At the r2SCAN meta-GGA level, La3Ge7 in No. 65 shows a volume of 23.6 A^3/atom.
According to r2SCAN meta-GGA, SnGa3Pt4Sr2 in No. 115 has a volume of 20.6 A^3/atom.
According to r²SCAN+rVV10, NpAg3I2Br6 in No. 12 has a volume of 30.5 A^3/atom.
At the r²SCAN+rVV10 level, UKI2Br8 in No. 2 shows a volume of 39.9 A^3/atom.
At the r2SCAN meta-GGA level, Ra3TcO6 in C2/m shows a volume of 17.9 A^3/atom.
At the r²SCAN+rVV10 level, PaNaK2Br8 in No. 10 shows a volume of 37.4 A^3/atom.
According to r2SCAN meta-GGA, CsKMo3O10 in P-1 has a volume of 16.9 A^3/atom. Experiment gives it a volume of 16.22 Å³/atom (293 K, diffraction).
According to r2SCAN meta-GGA, Rh2Y in No. 227 has a volume of 17.6 A^3/atom. When Rh2Y (Fd-3m) is measured, the volume is 17.29 Å³/atom (diffraction).
At the r2SCAN meta-GGA level, GaCo5 in No. 65 shows a volume of 11.3 A^3/atom.
At the r2SCAN meta-GGA level, TlPu2O6 in P-31m shows a volume of 14.7 A^3/atom.
According to r2SCAN meta-GGA, Sr8Ru3N8 in C2/m has a volume of 19.4 A^3/atom.
At the r2SCAN meta-GGA level, Ti5NbSn2 in I4/mmm shows a volume of 18.0 A^3/atom.
According to r2SCAN meta-GGA, Ce3NaS6 in No. 36 has a volume of 24.6 A^3/atom.
According to r²SCAN+rVV10, La2SrTe4 in No. 63 has a volume of 38.1 A^3/atom.
According to r2SCAN meta-GGA, In4Rh2EuCa in No. 38 has a volume of 22.6 A^3/atom.
At the r2SCAN meta-GGA level, NiPt5Cu6 in Immm shows a volume of 13.2 A^3/atom.
At the r2SCAN meta-GGA level, Sc2PdSn in P21/m shows a volume of 20.9 A^3/atom.
At the r²SCAN+rVV10 level, Y4CCl6 in No. 55 shows a volume of 26.7 A^3/atom.
According to r2SCAN meta-GGA, MnPd6Cu2 in C2/m has a volume of 14.2 A^3/atom.
At the r2SCAN meta-GGA level, Sc4P3S in No. 65 shows a volume of 18.5 A^3/atom.
According to r2SCAN meta-GGA, MgSc3O in No. 8 has a volume of 20.0 A^3/atom.
According to r²SCAN+rVV10, KSrP in Pnma has a volume of 31.4 A^3/atom.
According to r2SCAN meta-GGA, AuPd2V in No. 123 has a volume of 15.3 A^3/atom.
At the r²SCAN+rVV10 level, thallium difluorophosphate in No. 63 shows a volume of 16.2 A^3/atom.